With PBE+D3(BJ), we obtain for In₂GaS₄ in P3m1 an E_form of -0.60 eV atom⁻¹.

Calculations on Al₃PAs₂ in Imm2 with PW91 (remark: doubtful: it includes the strain energy of another functional's geometry) yield an E_form of -0.58 eV atom⁻¹.

With PBEsol, we obtain for PtNiGe₂ in Pmc2₁ an E_form of -0.44 eV atom⁻¹.

With PBEsol, we obtain for NbHfV₂O₈ in C222 an E_form of -2.78 eV atom⁻¹.

Calculations on SnBiSbTe₄ in R3m with PET-OMat-S (machine-learned potential) (remark: doubtful: it includes the strain energy of another functional's geometry) yield an E_form of -0.21 eV atom⁻¹.

With PET-OMat-S (machine-learned potential), we obtain for Zn₂CdHg₃S₃Te₃ in Cm an E_form of -0.33 eV atom⁻¹.

Experimentally, SrSi2 (I41/amd) has a formation enthalpy of -120.9 kJ/mol (298 K, Knudsen effusion mass spectrometry and weight loss). Calculations on beta-SrSi₂ with PBEsol+D3 (remark: doubtful: it includes the strain energy of another functional's geometry) yield an E_form of -0.46 eV atom⁻¹.

With PBEsol, we obtain for Ta₂MoReS₄Te₄ in Pm (remark: doubtful: it includes the strain energy of another functional's geometry) an E_form of -0.64 eV atom⁻¹.